Calculated properties

Within PBEsol, germanium at the copper position in trigonal Cu2Al3 intermetallic (space group #164) (1 out of 12) is found to have a density of states within about 0.4 eV of the Fermi level of 0.284 states/eV per atom.
Within HSE06, hexagonal lanthanum platinum arsenide LaPtAs (space group #187) (remark: doubtful: it includes the strain energy of another functional's geometry) is found to have a formation energy of -1.55 eV per atom.
Within r2SCAN+SOC, a neutral N interstitial in BaSr (space group P63/mmc) (36-atom cell, Ba-rich) (remark: doubtful: it includes the strain energy of another functional's geometry) is found to have a formation energy of -1.52 eV.
Within PBEsol, tetragonal WNi8 intermetallic (space group #139) is found to have a formation energy of -0.08 eV per atom.
The (101) surface plane of tetragonal yttrium germanide Y3Ge2 (space group #127) (7.3 Å slab) was studied in PET-OMat-S (machine-learned potential), where its surface energy equals 1.21 J/m².
orthorhombic ZrPt4HgAu3 intermetallic (space group #42) was studied in r2SCAN, where its density equals 17.97 g/cm³, its mean distance to the nearest neighbour equals 2.808 Å, its lattice constant a equals 4.238 Å, its lattice constant b equals 11.93 Å, its lattice constant c equals 12.16 Å and its mean distance from Au to its 12 nearest neighbours equals 2.883 Å.
orthorhombic barium calcium fluoride Ba2CaF6 (space group #71) was studied in r2SCAN, where its volume equals 17.5 Å³ per atom.
Within PBEsol, the (11-20) surface plane of hexagonal dysprosium copper silicide DyCuSi (space group #194) (4.1 Å slab) is found to have a mean distance to the nearest neighbour of 2.486 Å, a distance between the film's outermost nuclei of 1.999 Å and a shortest distance between two atoms of 2.315 Å.
Within HSE06, orthorhombic TiCo2Al intermetallic (space group #44) (remark: doubtful: it includes the strain energy of another functional's geometry) is found to have a formation energy of -0.11 eV per atom. In the lab, TiCo2Al (Fm-3m) shows a formation enthalpy of -220 kJ/mol (powder, 298 K, high-temperature direct synthesis calorimetry).
Within HSE06, monoclinic YbCuAl2 intermetallic (space group #12) is found to have a density of states within about 0.4 eV of the Fermi level of 0.351 states/eV per atom.
Within PBEsol, orthorhombic FeNi2 intermetallic (space group #63) is found to have a volume of 10.7 Å³ per atom.
Within LDA, the (001) surface plane of tetragonal BaCaPb intermetallic (space group #129) (8.4 Å slab) is found to have a calculated smallest direct gap of 0.245 eV.
Within PBEsol, orthorhombic rhodium boride Rh2B (space group #58) (remark: without LO-TO splitting) is found to have a highest zone-center phonon of 621 cm⁻¹.
TaSnPt2Se8 (space group Pm) was studied in TM, where its density of states within about 0.4 eV of the Fermi level equals 0.261 states/eV per atom.
A neutral platinum vacancy defect (site 1 of 2) in monoclinic molybdenum vanadium platinum selenide MoVPt2Se8 (space group #3) (24-atom supercell, referenced to the pure elements) was studied in BEEF-vdW (remark: doubtful: it includes the strain energy of another functional's geometry), where its formation energy equals 1.57 eV.
Within r2SCAN+rVV10, a two-dimensional structure of rhombohedral SiC (space group #160) (3L) is found to have a hole mass (harmonic mean over directions) of 1.009 m_e.